First-principles data

According to GGA-PBEsol, HfZrS₄ (#7) has a hole mass (harmonic mean over directions) of 0.356 m_e, a highest zone-centre vibration of the computed cell of 378.5 cm⁻¹ and an energy of mixing from ZrS2 and HfS2 in the Pca21 structure of 0.096 meV/atom.
At the GGA-PBEsol level, Hf2SnSiO8 (P-1) shows an electron effective mass of 0.48 electron masses.
According to GGA-PBEsol, tin at the aluminum position (Sn_Al) (next to 4 Rh and 4 Ru) in Ru₃Rh₂Al₅ (#12) (20% Sn) has a density of states within about 0.4 eV of the Fermi level of 0.294 states/eV per atom.
According to GGA-PBE, the (010) surface of Bi4PO4Cl (C2/m) (5.8 Å film) (remark: doubtful) has a work function of 3.59 eV.
According to GGA-PBEsol, a film, in (100) orientation, of ReCoB (about 8 Å thick, with Au for the outermost Co) has a density of states within about 0.2 eV of the Fermi level of 0.651 states/eV per atom.
According to SevenNet-0+D3(BJ) (machine-learned potential), neutral interstitial niobium (Nbᵢ) in LiAgTaNbO₆ (#5) (30-atom cell, from the pure elements) has a formation energy of 0.71 eV.
According to PBE+D4, the GaAlO₃ (0001) surface (#148) (17.9 Å film) has a calculated smallest direct gap of 3.538 eV. Experiment gives GaAlO3 (alloy, R-3c) a band gap of 6.45 eV (film, XPS energy-loss onset).
According to GGA-PBEsol, a film, in (001) orientation, of Cu₂Sb (about 12 Å thick, with As for the outermost Sb) has a calculated band gap of 0.00 eV.